DFT-PBEsol gives Ga substituting for Ni in BaNiO3 in P63mc (1 in 6) a substitutional energy of -1.14 eV.
DFT-r2SCAN predicts that the (112̄0) surface plane of K₃Na₃Bi₂ in P3m1 (5.6-Å-thick slab) has a calculated bandgap energy of 0.50 eV.
DFT-PBEsol predicts that a (010) film of Sr3PdCu (about 8 Å thick (on the ordered crystal's own axes), with Ca for the outermost Sr) has an average distance from each atom to its closest neighbor of 2.744 Å, a height difference Δz between the highest and lowest atoms of 6.012 Å and a shortest interatomic distance between a substituted site and the remainder of the film of 2.821 Å.
DFT-r2SCAN predicts that a neutral Pd vacancy (site 1 of 4) in Pt₂Pd₈Sn in P1̄ (33-atom host supercell) has a mean radial shift ⟨Δr⟩ of the defect's first neighbours (negative if inward) of -0.045 Å and a maximum displacement of a host atom from its unrelaxed position of 0.093 Å.
DFT-PBEsol gives Pd on the Rh site in RhNi₃Al₄ in P4/mmm (1/4 substitution) a substitutional energy of 0.50 eV.
DFT-r2SCAN gives the (1 0 0) surface plane of Ta₄Mo in I4/m (10.9-Å-thick slab) an average distance from each atom to its closest neighbor of 2.719 Å, a film thickness t from the outermost nuclear positions of 9.856 Å and a minimum interatomic distance of 2.690 Å.
WC predicts that PbSiC₂ in Amm2 has a density of electronic states g(E) within roughly 0.4 eV on either side of the Fermi level of 0.238 states/eV per atom.
DFT-PBEsol gives a (101) film of Ag2In (about 8 Å thick ({610} on the underlying cubic axes), with Au for the outermost In) a density of electronic states g(E) within roughly 0.2 eV on either side of the Fermi level of 0.322 states/eV per atom.
r²SCAN+rVV10 gives the (1 0 0) surface plane of CsLiPbSe₂ in C2/m (7.6-Å-thick slab) a calculated bandgap energy of 2.04 eV.
BEEF-vdW predicts that the (1 0 1) surface plane of Mg₃PtAu₂ in P4/mmm (9.1-Å-thick slab) (remark: doubtful: it includes the strain energy of another functional's geometry) has an E_surf of 1.15 J/m².
DFT-r2SCAN gives a neutral Sb vacancy in Sc₄SbTe₃ in Cmmm (32-atom host supercell) a density of electronic states g(E) within roughly 0.4 eV on either side of the Fermi level of 0.625 states/eV per atom.
PET-OMAD-S+D3(BJ) (machine-learned potential) predicts that Ga₂Al₅GeSb₈ in P1 (pair in the close arrangement) has a binding energy Eb of the defect pair (negative for attraction) of 0.223 eV.
HSE06+D3 predicts that a nanosheet of bismuth telluride (Bi₂Te₃) in R3m (2-layer stack) has a calculated bandgap energy of 0.99 eV. Experimentally, Bi2Te3 (R-3m) has a band gap of 0.1 eV (film, 2 layers, Scanning tunnelling spectroscopy).
DFT-PBEsol gives the (110) surface of CoPS in Pmn21 (13.3 Å film) an E_surf of 1.14 J/m².
DFT-HSE06 gives Sr₃Pd₈Au in C2/m a density of electronic states g(E) within roughly 0.4 eV on either side of the Fermi level of 0.385 states/eV per atom.
PET-MAD-S 1.6+D3(BJ) (machine-learned potential) gives the (0 1 0) surface plane of Na₄TlI₅ in Immm (9.9-Å-thick slab) an E_surf of 0.18 J/m².
DFT (LDA) gives AuCu₄Si in C2/m a density of electronic states g(E) within roughly 0.4 eV on either side of the Fermi level of 0.338 states/eV per atom.
PET-OMat-S (machine-learned potential) predicts that the (110) surface of SrTl in Pm-3m (11.4 Å film) has an E_surf of 0.34 J/m².
DFT-PBEsol predicts that Zn on the Li site in Li₂CrO₂F in P3̄m1 (1/8 substitution) (remark: not the ground state) has a cell spin magnetic moment of 11 Bohr magnetons and a highest spin moment of any atom of 2.342 Bohr magnetons.
DFT-HSE06 gives Fe on the Ni site in Ti₂NiB₂ in P4/mbm (1/8 substitution) a substitutional energy of 0.88 eV.
DFT-HSE06 gives bct protactinium a density of electronic states g(E) within roughly 0.4 eV on either side of the Fermi level of 1.416 states/eV per atom.
DFT-HSE06 predicts that Sc₄RhPd₂Ga in R3̄m (remark: doubtful: it includes the strain energy of another functional's geometry) has an E_f of -1.00 eV atom⁻¹.
DFT-r2SCAN predicts that the (110) surface of RuCuAl2 in Fm-3m (6.3 Å film) has an average distance from each atom to its closest neighbor of 2.531 Å, a film thickness t from the outermost nuclear positions of 4.314 Å and a minimum interatomic distance of 2.494 Å.
DFT-r2SCAN predicts that ZnGeSbAs in I2₁2₁2₁ has an atomic volume of 25.3 A^3/atom.